DFT results

DFT (PBE) predicts that tetragonal VTiTaC3 [I4mm] (-1.6% biaxial strain in the (001) plane) has a density of states within about 0.2 eV of the Fermi level of 0.427 states/eV per atom, an energy relative to the unstrained cell of 11.85 meV/atom and a mean in-plane stress, positive in tension of -12.26 GPa.

PBE+U predicts that triclinic AgCoZr2F11 [P-1] has a largest spin moment on one atom of 2.820 μB.

MACE-MPA-0 (machine-learned potential) predicts that cubic VPtSi [F-43m] has a volume of 16.1 Å³/atom.

SevenNet-l3i5 (machine-learned potential) gives hexagonal AuCo4In3 [P-6m2] (at 5 GPa) (remark: doubtful: it relaxed to a cell whose proportions differ from the given one's by over 8%) a volume of 16.4 Å³/atom.

DFT (PBEsol) predicts that monoclinic ordered Sn0.25Si0.75 [C2/m] has a computed band gap of 0.21 eV.

DFT (PBE) gives tetragonal ordered InP0.5As0.5 [P-4m2] (remark: without LO-TO splitting) a highest zone-center phonon of 302 cm-1.

HSE06@PBE gives orthorhombic ordered Hf0.5Zr0.5O2 [Pmmn] (+6.75% shear strain between [100] and [001]) a computed smallest direct gap of 6.324 eV.

DFT (PBEsol) gives tetragonal Cd3STe2 [I4/mmm] a volume of 24.9 Å³/atom.

GFN1-xTB (tight binding) gives monoclinic Al7N2P3As2 [Cm] a volume of 18.4 Å³/atom.

DFT (PBE) gives Pd3Ni3GeSi2 [P-6] (+0.5% biaxial strain in the (0001) plane) a strain normal to the (0001) plane of -0.805 %.

r2SCAN meta-GGA predicts that monoclinic hafnia (remark: doubtful: it includes the strain energy of another functional's geometry) has a formation energy of -3.92 eV/atom. Experiment gives HfO2 (P21/c) a formation enthalpy of -1145 kJ/mol (298 K, Barin thermochemical tables).

PBE+D3(BJ) gives hexagonal ordered AlSe0.5S0.5 [P-6m2] (+1.6% biaxial strain in the (0001) plane, other dimensions held) an energy relative to the unstrained cell of 4.118 meV/atom and a mean in-plane stress, positive in tension of 1.948 GPa.